At the r2SCAN meta-GGA level, the neutral Pt vacancy (site 1 of 2) in Y$_4$RuPt$_3$ in P4/mmm (cell size N$_{atoms}$ = 32) shows a density of states within about 0.4 eV of the Fermi level of 0.449 states/eV per atom.
At the AM05+U level, Ba$_5$V$_5$O$_{14}$ in P$\bar{3}$m1 shows a density of states within about 0.4 eV of the Fermi level of 0.192 states/eV per atom, a spin polarisation near the Fermi level of 99.96 % and a largest spin moment on one atom of 2.200 μB.
At the MACE-MPA-0 (machine-learned potential) level, Zr$_4$InGeN$_2$ in P$\bar{6}$m2 shows a bulk modulus of 146 GPa.
At the vdW-DF2 level, a CoAg$_2$Al$_2$(110) slab in I4mm (14.6 Å thick layer) shows a calculated band gap of 0.00 eV.
At the DFT (PBEsol) level, neutral O at an interstitial site in Mg$_2$YPd$_3$ in P4/mmm (24-atom supercell, referenced to the pure elements) shows a formation energy of -3.97 eV.
At the DFT (PBEsol) level, Mg$_2$Cd$_2$SeTe$_3$ in Amm2 shows a volume of 32.0 Å³/atom.
According to MS1, an Au$_2$Ag$_3$(001) slab in C2/m (4.5 Å thick layer) has a density of states within about 0.2 eV of the Fermi level of 0.227 states/eV per atom.
At the DFT (PBEsol) level, the neutral Pd vacancy in FeCoPdNi in P4mm (cell size N$_{atoms}$ = 32) shows a mean outward shift of the defect site's first shell of neighbours of -0.059 Å and a largest shift of a host atom of 0.158 Å.
According to HSE06 hybrid DFT, a ScAg$_4$(110) slab in I4/m (4.6 Å thick layer) (remark: doubtful: it includes the strain energy of another functional's geometry) has a surface energy of 1.09 J/m2.
At the DFT (PBEsol) level, a Zr substitutional on Sc (next to 1 Co and 7 Ir) in Sc$_3$Ir$_2$Co in P$\bar{3}$m1 (5.56% Zr-doped) shows a lattice constant a of 4.479 Å, a lattice constant c of 10.95 Å, a mean distance from the doped site to its 8 nearest neighbours of 2.736 Å and a change in volume per atom of 0.640 %.
At the OFR2 level, a S substitutional on N (site 2 of 2) in Al$_8$C$_3$N$_4$ in R$\bar{3}$m (site fraction 1/12) shows a density of states within about 0.4 eV of the Fermi level of 0.092 states/eV per atom.
At the DFT (PBEsol) level, Ag substituting for Pt in TiMnPtAl in F-43m (1 in 8) (remark: doubtful) shows a net spin moment of the cell of 0.407 μB and a largest spin moment on one atom of 0.069 μB.
At the r2SCAN meta-GGA level, a Si substitutional on Ga (site 2 of 3) in Ca$_2$PtPd$_3$Ga$_4$ in C222 (site fraction 1/12) (remark: doubtful: it includes the strain energy of another functional's geometry) shows a substitution energy of 0.15 eV.
At the SCAN level, the (100) surface of Ag3PSe4 in Pmn21 (15.7 Å film) shows an electron affinity of 4.33 eV.
At the r2SCAN meta-GGA level, the neutral Ta vacancy in TaNbWMo in F$\bar{4}$3m (cell size N$_{atoms}$ = 32) shows a mean outward shift of the defect site's first shell of neighbours of -0.060 Å and a largest shift of a host atom of 0.063 Å.
According to vdW-DF-cx, a Pb substitutional on Bi in ZrPd$_6$Bi in P4/mmm (site fraction 1/4) (remark: doubtful: it includes the strain energy of another functional's geometry) has a substitution energy of -0.36 eV.
According to HSE06 hybrid DFT, a Fe$_3$As(10$\bar{1}$0) slab in P6$_3$/mmc (4.3 Å thick layer) (remark: doubtful) has a work function of 4.27 eV.
According to MACE-MPA-0 (machine-learned potential), Sr$_2$Pd$_3$Au$_3$Ga$_2$ in C2/m has a shear modulus (Hill average) of 22.79 GPa, a Young's modulus (Hill average) of 61.53 GPa, a highest zone-centre vibration of the computed cell of 221.8 cm⁻¹, a Poisson's ratio (Hill average) of 0.350, a longitudinal speed of sound in a polycrystal of 3.239 km/s and a transverse speed of sound in a polycrystal of 1.555 km/s.
According to HISS, a lithium oxide(100) slab in P4$_2$/mnm (10.7 Å thick layer) has a calculated band gap of 3.89 eV. Measurements on bulk Li2O (Fm-3m) find an optical gap of 6.6 eV (optical absorption).
At the DFT (PBEsol) level, a neutral Al-on-Ba antisite defect (14-fold site) in Ba$_4$SrGaAl$_5$ in P$\bar{6}$m2 (44-atom supercell, referenced to the pure elements) shows a formation energy of 1.38 eV.
According to BLYP, a N substitutional on P in NaCl-type indium phosphide (site fraction 1/16) (remark: doubtful: it includes the strain energy of another functional's geometry) has a substitution energy of 0.78 eV.
According to GAM, AgInS$_2$O$_8$ in C2/m has a mean electron effective mass of 0.51 m_e.
At the SevenNet-l3i5 (machine-learned potential) level, a corundum-type vanadium sesquioxide(10$\bar{1}$1) slab (4.0 Å thick layer) shows a surface energy of 1.71 J/m2.
According to BEEF-vdW, a Ge substitutional on Sb (site 2 of 2) in Y$_5$ScSb$_6$ in C2/m (site fraction 1/18) has a density of states within about 0.4 eV of the Fermi level of 0.206 states/eV per atom.
According to PET-OMat-S (machine-learned potential), a Ru substitutional on Ge in GeBi$_4$Te$_7$ in P$\bar{3}$m1 (site fraction 1/4) (remark: doubtful: it includes the strain energy of another functional's geometry) has a substitution energy of 1.01 eV.
At the r2SCAN+rVV10 level, a Ni$_5$Cu$_6$(100) slab in C2/m (12.2 Å thick layer) shows a density of states within about 0.2 eV of the Fermi level of 1.134 states/eV per atom.
At the DFT (PBEsol) level, a (010) film of Sr3PdCu (about 8 Å thick (on the ordered crystal's own axes), with Ca for the outermost Sr) shows a work function of 2.96 eV.
According to BEEF-vdW, AcHO$_2$ in P2$_1$/m has a volume of 15.4 Å³/atom.
At the DFT (PBEsol) level, a Bi substitutional on Te in Mg$_2$Cd$_2$S$_3$Te in R3m (site fraction 1/4) shows a substitution energy of 2.19 eV.
According to r2SCAN meta-GGA, a Ta substitutional on Rh in B2 RhIn (site fraction 1/16) has a density of states within about 0.4 eV of the Fermi level of 0.505 states/eV per atom.
According to r2SCAN+rVV10, Rb$_2$NiCl$_5$ in I4mm has a largest spin moment on one atom of 0.845 μB.
According to r2SCAN meta-GGA, Nb8Ge in Fmmm has a density of states within about 0.2 eV of the Fermi level of 0.891 states/eV per atom.